{"compound": "Sr2ZrRuO6", "space_group": "I4/m", "method": "MACE-MPA-0 (machine-learned potential)", "min. optical phonon freq. at Γ (imag. as negative) [1/cm]": -44.48}
{"compound": "zinc sulphide", "space_group": "No. 194", "method": "WC", "mean atomic volume [Å³/atom]": 16.4, "experiment": "ZnS (16-layer polytype, P63mc): volume = 19.78 Å³/atom (diffraction)"}
{"compound": "ordered Sn0.5Ge0.5S", "space_group": "No. 160", "method": "DFT-PBE", "elastic-constant Debye temperature TD [K]": 247.6}
{"compound": "ThAu", "space_group": "No. 63", "system": "ε_biax = +1.5% in the (001) plane, all other strains zero", "method": "DFT-r2SCAN", "near-Fermi-level density of states (DOS, window half-width ≈ 0.2 eV) [states/eV per atom]": 1.074, "average electron speed at the Fermi level [10⁵ m/s]": 3.294, "strain energy [meV/atom]": 7.507, "mean biaxial stress (tension positive) [GPa]": 2.961}
{"compound": "ordered Sr0.5Ca0.5GaHF4", "space_group": "No. 139", "method": "DFT-PBEsol", "lattice parameter a [Å]": 7.494, "c lattice constant [Å]": 6.614, "volumetric mass density [g/cc]": 3.765, "mean NN distance [Å]": 1.926, "minimum first-shell distance around F [Å]": 1.929, "maximum first-shell F–neighbour separation r_max [Å]": 1.929}
{"compound": "hcp Ni", "space_group": "P63/mmc", "method": "DFT-PBEsol", "near-Fermi-level density of states (DOS, window half-width ≈ 0.2 eV) [states/eV per atom]": 2.065, "spin polarization near the Fermi level [%]": -83.09, "maximum spin magnetic moment on a single atom [μ_B]": 0.670, "experiment": "Ni (Fm-3m): ordered moment = 0.62 μB (for Ni, neutron scattering)"}
{"compound": "In4NSb3", "space_group": "No. 115", "method": "PET-MAD-S 1.6 (machine-learned potential)", "mean atomic volume [Å³/atom]": 28.9}
{"compound": "ordered CaBr0.5I1.5", "space_group": "No. 156", "method": "PBE+D3(BJ)", "remark": "without LO-TO splitting", "highest-frequency Γ mode without LO–TO splitting [1/cm]": 231}
{"compound": "InGaO3", "space_group": "No. 155", "method": "DFT-PBEsol", "lattice parameter a [Å]": 5.284, "c lattice constant [Å]": 13.92, "volumetric mass density [g/cc]": 6.886, "mean NN distance [Å]": 2.031}
{"compound": "ordered W0.75Mo0.25O3", "space_group": "No. 75", "system": "-1% (001) biaxial strain", "method": "DFT-PBEsol", "mean atomic volume [Å³/atom]": 13.3}
{"compound": "MgZnSnO4", "space_group": "No. 74", "method": "HSE06@PBE", "computed direct band gap [eV]": 3.339}
{"compound": "TaSiC2", "space_group": "No. 186", "method": "DFT-r2SCAN", "near-Fermi-level density of states (DOS, window half-width ≈ 0.2 eV) [states/eV per atom]": 0.313}
{"compound": "EuLiO2", "space_group": "No. 166", "method": "DFT-PBE", "heat of formation [eV atom⁻¹]": -2.45}
{"compound": "α-tin monoxide", "method": "DFT (LDA)", "remark": "without LO-TO splitting", "highest-frequency Γ mode without LO–TO splitting [1/cm]": 472}
{"compound": "α-Al2O3", "space_group": "R-3c", "system": "-1.2% biaxial strain in the (0001) plane", "method": "SevenNet-0 (machine-learned potential)", "mean atomic volume [Å³/atom]": 8.6, "experiment": "unstrained Al2O3 (R-3c): volume = 8.53 Å³/atom (diffraction)"}
{"compound": "Ca3ZnO4", "space_group": "P4/mmm", "system": "on the lattice of Ca3CdO4", "method": "SevenNet-l3i5 (machine-learned potential)", "min. optical phonon freq. at Γ (imag. as negative) [1/cm]": -185.8}
{"compound": "germanium tetrafluoride", "space_group": "No. 139", "system": "at 2 GPa", "method": "r²SCAN+D3(BJ)", "remark": "doubtful", "computed direct band gap [eV]": 4.968}
{"compound": "Ba3MnPtO6", "space_group": "No. 167", "method": "PBE+U", "lattice parameter a [Å]": 10.21, "c lattice constant [Å]": 11.70}
{"compound": "SnSi3", "space_group": "P-4m2", "method": "GW (G0W0 from PBE)", "computed bandgap energy [eV]": 0.60}
{"compound": "InNbP2Cl2", "space_group": "No. 10", "system": "with the lattice vectors of InNbP2Br2", "method": "PBE+D3(BJ)", "remark": "doubtful", "near-Fermi-level density of states (DOS, window half-width ≈ 0.2 eV) [states/eV per atom]": 0.467}
{"compound": "ordered Hf0.5Ti0.5O2", "space_group": "No. 26", "system": "-1.5% (100) biaxial strain", "method": "DFT-r2SCAN", "lattice parameter a [Å]": 3.876, "lattice parameter b [Å]": 9.191, "c lattice constant [Å]": 6.042, "volumetric mass density [g/cc]": 4.480, "mean NN distance [Å]": 1.895, "minimum first-shell distance around Hf [Å]": 1.921, "experiment": "unstrained Hf0.5Ti0.5O2 (Pbcn): density = 7.21 g/cm³"}
{"compound": "Ta4Nb4SiCN4", "space_group": "No. 21", "method": "DFT-PBE", "near-Fermi-level density of states (DOS, window half-width ≈ 0.4 eV) [states/eV per atom]": 0.425}
{"compound": "Ga2AlAs3", "space_group": "Imm2", "method": "HSEsol", "computed direct band gap [eV]": 1.667}
{"compound": "gold(I) bromide", "system": "two-dimensional (2D) nanosheet", "method": "DFT (LDA)", "electron affinity [eV]": 3.47}